DFT results

When the (010) surface of InGaPAs (space group Pm) (18.3 Å film) is calculated with WC, the EA is 4.1 eV. We ran DFT (PBEsol) on the (001) face of cesium telluride (Cs$_{2}$Te) (space group Pnma) (22.8 Å film) and found that its calculated minimum direct band gap is 1.777 eV. As measured, bulk Cs2Te (Pnma) has a band gap of 3.3 eV. We ran DFT (PBE) on Ni1 Si4 Ti1 (space group R$\bar{3}$m) and found that its N(E) within ~0.2 eV of E$_{F}$ is 0.343 states/eV per atom. We ran DFT-LDA on a neutral vanadium-on-Al antisite in Al1 Se4 V1 (space group I$\bar{4}$) (under +1.2% of biaxial strain in the (001) plane, 30-atom cell) and found that its calculated maximum gap around the Fermi energy is 0.304 eV and its calculated energy gap between occupied and unoccupied states is 0.000 eV. We ran DFT (PBEsol) on the neutral Ga self-interstitial (Ga$_{i}$) in As1 Ga1 In1 N1 (space group R3m) (under -1% of biaxial strain in the (0001) plane (on the ordered crystal's own axes), 28-atom cell, from the pure elements) (remark: doubtful: it includes the strain energy of another functional's geometry) and found that its energy of formation is 2.3 eV. When Al2 Ga1 In1 N6 Y2 (space group P1) is calculated with DFT (PBE), the static ε$_{r}$ is 13. We ran DFT (PBEsol) on Sn substituting for Ga (next to 2 N) in In2Ga2NAs3 (space group Pm) (12.5% Sn) and found that its lattice parameter a is 6.542 Å, its b is 3.929 Å, its unit cell dimension c is 6.883 Å, its mean dopant-site bond length (CN = 2) is 2.617 Å and its relative change in volume per atom is 1.661 %. We ran DFT-LDA on the (001) surface of B20 CoGe (space group P213) (9.3 Å film) and found that its work function φ is 4.5 eV. When MgCd2Zn3O6 (space group P3m1) is calculated with DFT (PBE), the Voigt–Reuss–Hill shear modulus is 31.47 GPa, the Hill-averaged Young's modulus is 86.10 GPa, the elastic stiffness constant C$_{11}$ is 147.8 GPa and the elastic stiffness constant C$_{12}$ is 83.97 GPa. We ran DFT-LDA on a sheet of HfSSe (space group C2/m) (1 layer) and found that its EA is 5.5 eV. We ran DFT (PBEsol) on the C1 N2 Ti3 (001) surface (space group I4/mmm) (19.1 Å film) and found that its work function φ is 3.1 eV. We ran HSE06@PBE on the (010) surface of RbInBr4 (space group P21/c) (3.6 Å film) and found that its VBM depth below vacuum is 7.2 eV. We ran PET-OMat-S (machine-learned potential) on Rb3Cr2Cl9 (space group P63/mmc) and found that its ΔH$_{f}$ is -1.7 eV per atom. We ran DFT (PBEsol) on Cr1 Ni1 Se2 (space group P$\bar{3}$m1) and found that its N(E) within ~0.4 eV of E$_{F}$ is 0.625 states/eV per atom, its spin polarization P close to the Fermi level is 40.68 % and its highest spin moment of any atom is 2.596 μ_B. We ran DFT-LDA on a 2D slab of orthorhombic germanium selenide (1 layer) and found that its calculated minimum direct band gap is 1.104 eV. Experiment gives GeSe (Pnma) a smallest direct gap of 1.52 eV (nanostructure, 4 layers, diffuse reflectance). We ran DFT (PBEsol) on a neutral Tl vacancy in TlInS2-II (space group R-3m) (28-atom cell) and found that its mean outward displacement of first-shell atoms from the defect site is 0.011 Å and its maximum change in position of a host atom is 0.090 Å. We ran DFT (PBEsol) on the Ge3 Ir1 La1 (100) surface (space group I4mm) (8.8 Å film) and found that its surface energy σ is 1.2 J/m². We ran DFT (PBEsol) on the Al1 As1 In1 P1 (010) surface (space group Pm) (18.4 Å film) and found that its mean nearest-neighbour distance is 2.437 Å, its extent of the slab's atomic coordinates along the surface normal is 16.88 Å and its shortest interatomic distance d$_{min}$ is 2.338 Å. We ran LAK on a neutral Al vacancy (site 2 of 3) in ZrAl3 (space group C2/m) (32-atom cell, Al-rich) (remark: doubtful: it includes the strain energy of another functional's geometry) and found that its energy of formation is 2.5 eV. When orthorhombic indium monosulfide is calculated with PET-MAD-S 1.6+D3(BJ) (machine-learned potential), the cell volume per atom is 24 A^3/atom. In experiments on it, the volume is 23.29 Å³/atom (diffraction). When CoCuSi2 (space group Pmc21) is calculated with r2SCAN+rVV10, the N(E) within ~0.4 eV of E$_{F}$ is 0.284 states/eV per atom. When the Al4 Ta1 Ti1 (010) surface (space group Amm2) (5.9 Å film) is calculated with DFT (PBEsol), the surface energy σ is 2.0 J/m². We ran HSE06@PBE on the elpasolite cesium sodium indium chloride (110) surface (7.4 Å film) and found that its calculated minimum direct band gap is 4.630 eV. When bulk Cs2NaInCl6 (Fm-3m) is measured, the optical gap is 4.9 eV (powder, UV-vis absorption). We ran DFT-LDA on InGaAl2Sb4 (space group I-42m) and found that its hardness (Vickers, empirical estimate) is 4.535 GPa, its isotropic aggregate V$_{P}$ is 4.287 km s⁻¹, its transverse sound velocity v$_{t}$ of the polycrystalline aggregate is 2.423 km s⁻¹ and its Debye temperature derived from elastic moduli is 259.8 K. We ran DFT (PBEsol) on the Br1 Cl5 Cs2 Sn1 (100) surface (space group I4mm) (7.4 Å film) and found that its VBM depth below vacuum is 7.0 eV. We ran DFT (r2SCAN) on a 2D slab of Ni2 P1 S6 Sb1 (space group P31m) (1 layer) and found that its highest spin moment of any atom is 0.834 μ_B. When a sheet of H3OF (space group Pnma) (2 layers) is calculated with HSE06@PBE, the calculated band gap is 9.1 eV. We ran DFT (PBE) on Ge replacing Al (GeAl) in Al1 Ru2 Ta1 (space group P4/mmm) (25% Ge) (remark: doubtful) and found that its N(E) within ~0.4 eV of E$_{F}$ is 0.432 states/eV per atom. When the Li4 S1 Se1 (11$\bar{2}$0) surface (space group R$\bar{3}$m) (10.4 Å film) is calculated with hybrid DFT (HSE06), the calculated band gap is 4.1 eV. When Hg3 Pb1 S4 (space group Pm$\bar{3}$m) is calculated with WC (remark: doubtful: it includes the strain energy of another functional's geometry), the mixing energy relative to PbS and HgS in the Fm$\bar{3}$m structure is 29.38 meV/atom. When Cu substituting for Mg in MgHfSi2O7 (space group C2) (1 in 4) is calculated with DFT (PBE), the lattice parameter a is 6.627 Å, the b is 8.491 Å, the unit cell dimension c is 4.763 Å, the mean dopant-site bond length (CN = 6) is 2.296 Å and the relative change in volume per atom is 0.329 %. When a neutral N-site vacancy (VN) in wurtzite aluminum nitride (36-atom cell) is calculated with DFT (PBE) (remark: doubtful), the net spin magnetic moment per cell is 0.999 μ_B.